Calculated properties

As measured, AlMn (τ, P4/mmm) has an ordered moment of 1.94 μB (for Mn).
Task: estimate the DFT-PBEsol result for AlMn (space group P4/mmm, No. 123).
Answer: near-Fermi-level density of states (DOS, window half-width ≈ 0.2 eV) 0.545 states/eV per atom, mean Fermi speed 4.657 10⁵ m/s, degree of spin polarisation around EF -40.43 %, maximum site-projected spin moment 2.198 μB, free-carrier plasma energy averaged over all directions 5.466 eV and ab-plane unscreened plasma frequency 4.808 eV

Q: What does PW91 give for Ni2AlGe (space group Fm-3m)?
A: The near-Fermi-level density of states (DOS, window half-width ≈ 0.2 eV) is 0.342 states/eV per atom and the mean Fermi speed is 7.146 10⁵ m/s.

Task: estimate the DFT-PBEsol result for AgAl (space group P-6m2, No. 187).
Answer: near-Fermi-level density of states (DOS, window half-width ≈ 0.2 eV) 0.240 states/eV per atom, mean Fermi speed 9.953 10⁵ m/s, free-carrier plasma energy averaged over all directions 6.778 eV, ab-plane unscreened plasma frequency 6.728 eV, c-axis unscreened plasma energy 6.878 eV and product of resistivity and electron mean free path, averaged over directions 12.46 10⁻¹⁶ Ω m²

Task: estimate the DFT-PBE result for AlPd6Au (space group P4/mmm).
Answer: near-Fermi-level density of states (DOS, window half-width ≈ 0.2 eV) 0.913 states/eV per atom

Q: What does DFT-PBEsol give for ReS4Zn (space group P2/m, No. 10) (P = 3 GPa)?
A: The near-Fermi-level density of states (DOS, window half-width ≈ 0.2 eV) is 0.454 states/eV per atom.

Task: estimate the vdW-DF-C09 result for Co4Fe5Pd (space group P4/mmm, No. 123) (remark: doubtful: the k-mesh, or the interpolation on it, may be too coarse).
Answer: near-Fermi-level density of states (DOS, window half-width ≈ 0.2 eV) 0.728 states/eV per atom and degree of spin polarisation around EF -57.54 %

Q: What does DFT-PBE give for PdPtTe2 (space group P-3m1, No. 164) (ε_[1-100] = +2.4%, uniaxial)?
A: The near-Fermi-level density of states (DOS, window half-width ≈ 0.2 eV) is 0.527 states/eV per atom, the E(ε) − E(0) is 1.981 meV/atom and the tension-positive uniaxial stress is 1.157 GPa.

Q: What does DFT-PBEsol give for CuBaH3 (space group Pm-3m) (remark: doubtful)?
A: The near-Fermi-level density of states (DOS, window half-width ≈ 0.2 eV) is 0.061 states/eV per atom.

Q: What does WC+SOC give for HgLu (space group Pm-3m, No. 221) (in the unit cell of LaHg)?
A: The near-Fermi-level density of states (DOS, window half-width ≈ 0.2 eV) is 0.717 states/eV per atom and the mean Fermi speed is 5.223 10⁵ m/s.

Task: estimate the DFT (r2SCAN) result for B2FePt (space group Amm2, No. 38).
Answer: near-Fermi-level density of states (DOS, window half-width ≈ 0.2 eV) 0.310 states/eV per atom, mean Fermi speed 4.002 10⁵ m/s, degree of spin polarisation around EF -25.67 % and maximum site-projected spin moment 1.854 μB

Q: What does WC give for L11 CuNi (space group R-3m, No. 166) (+2% biaxial strain in (0001), no Poisson relaxation) (remark: doubtful)?
A: The near-Fermi-level density of states (DOS, window half-width ≈ 0.2 eV) is 0.908 states/eV per atom.

Task: estimate the DFT-PBEsol result for BaCaCd2O4 (space group P4/mmm, No. 123).
Answer: near-Fermi-level density of states (DOS, window half-width ≈ 0.2 eV) 0.111 states/eV per atom

Task: estimate the LAK result for TiNbO4 (space group I-4m2).
Answer: near-Fermi-level density of states (DOS, window half-width ≈ 0.2 eV) 0.394 states/eV per atom, degree of spin polarisation around EF 79.66 % and maximum site-projected spin moment 0.499 μB

Q: What does PBE+D3(BJ) give for AgInOTe (space group P3m1, No. 156)?
A: The near-Fermi-level density of states (DOS, window half-width ≈ 0.2 eV) is 0.429 states/eV per atom and the mean Fermi speed is 4.636 10⁵ m/s.

Task: estimate the DFT-PBEsol result for Ti3MoCN (space group Imm2).
Answer: near-Fermi-level density of states (DOS, window half-width ≈ 0.2 eV) 0.481 states/eV per atom

Task: estimate the DFT-PBE result for GeIrRu (space group P4/nmm, No. 129).
Answer: near-Fermi-level density of states (DOS, window half-width ≈ 0.2 eV) 1.392 states/eV per atom

Q: What does DFT-PBE give for La2PtAlSn2 (space group Imm2)?
A: The near-Fermi-level density of states (DOS, window half-width ≈ 0.2 eV) is 0.681 states/eV per atom.

Q: What does PW91 give for TaNbC2 (space group R-3m) (+3% biaxial strain in the (0001) plane)?
A: The near-Fermi-level density of states (DOS, window half-width ≈ 0.2 eV) is 0.367 states/eV per atom, the mean Fermi speed is 6.888 10⁵ m/s, the E(ε) − E(0) is 36.09 meV/atom and the avg. in-plane stress (+ = tension) is 16.25 GPa.

Q: What does DFT (r2SCAN) give for CNNb2 (space group P4/mmm, No. 123)?
A: The near-Fermi-level density of states (DOS, window half-width ≈ 0.2 eV) is 0.431 states/eV per atom and the mean Fermi speed is 7.976 10⁵ m/s.

Q: What does DFT (r2SCAN) give for Re2W (space group P-3m1, No. 164)?
A: The near-Fermi-level density of states (DOS, window half-width ≈ 0.2 eV) is 0.810 states/eV per atom.

Task: estimate the DFT-PBEsol result for HfZrSe4 (space group R-3m) (+1.5% biaxial strain in the (0001) plane).
Answer: near-Fermi-level density of states (DOS, window half-width ≈ 0.2 eV) 0.320 states/eV per atom, E(ε) − E(0) 6.379 meV/atom and avg. in-plane stress (+ = tension) 3.266 GPa

Task: estimate the rev-vdW-DF2 result for 1T-TiSe2 (space group P-3m1) (at 3 GPa).
Answer: near-Fermi-level density of states (DOS, window half-width ≈ 0.2 eV) 0.336 states/eV per atom and mean Fermi speed 4.222 10⁵ m/s

Task: estimate the MS2 result for AlIr3 (space group Pm-3m, No. 221) (in the unit cell of Ir3In).
Answer: near-Fermi-level density of states (DOS, window half-width ≈ 0.2 eV) 1.149 states/eV per atom and mean Fermi speed 3.048 10⁵ m/s

Q: What does DFT-PBE give for GeNi3PdSi3 (space group Pm, No. 6)?
A: The near-Fermi-level density of states (DOS, window half-width ≈ 0.2 eV) is 0.302 states/eV per atom.

Q: What does DFT-PBEsol give for LaPb3 (space group Pm-3m, No. 221)?
A: The near-Fermi-level density of states (DOS, window half-width ≈ 0.2 eV) is 0.667 states/eV per atom, the G_VRH is 23.99 GPa, the polycrystalline Young's modulus (Hill) is 62.86 GPa, the C11 is 76.24 GPa, the C12 is 44.66 GPa and the C44 is 31.75 GPa.

Task: estimate the DFT-PBE result for Si7C (space group Amm2).
Answer: near-Fermi-level density of states (DOS, window half-width ≈ 0.2 eV) 0.085 states/eV per atom

Q: What does MS2 give for CsCl-type IrLu (biaxial ε∥ = +1%, (001) plane) (remark: doubtful)?
A: The near-Fermi-level density of states (DOS, window half-width ≈ 0.2 eV) is 0.252 states/eV per atom and the mean Fermi speed is 2.671 10⁵ m/s.

Q: What does DFT-PBEsol give for Ag3Co (space group Pmm2, No. 25)?
A: The near-Fermi-level density of states (DOS, window half-width ≈ 0.2 eV) is 0.987 states/eV per atom, the mean Fermi speed is 2.617 10⁵ m/s, the degree of spin polarisation around EF is -71.79 % and the maximum site-projected spin moment is 1.727 μB.

Task: estimate the LAK result for TaSiCSn (space group Pmm2) (at 10 GPa).
Answer: near-Fermi-level density of states (DOS, window half-width ≈ 0.2 eV) 0.430 states/eV per atom

Task: estimate the DFT-PBE result for PdCoNi6 (space group P4/mmm).
Answer: near-Fermi-level density of states (DOS, window half-width ≈ 0.2 eV) 1.408 states/eV per atom, degree of spin polarisation around EF -74.39 % and maximum site-projected spin moment 1.877 μB

Q: What does DFT-PBEsol give for Ti4AlInN2 (space group P-6m2)?
A: The near-Fermi-level density of states (DOS, window half-width ≈ 0.2 eV) is 0.487 states/eV per atom.

When MnPtSb (F-43m) is measured, the ordered moment is 4.02 μB (for Mn, XMCD sum rules).
Task: estimate the DFT-PBEsol result for MnPtSb (space group F-43m).
Answer: near-Fermi-level density of states (DOS, window half-width ≈ 0.2 eV) 0.310 states/eV per atom, mean Fermi speed 6.915 10⁵ m/s, degree of spin polarisation around EF 66.79 % and maximum site-projected spin moment 3.895 μB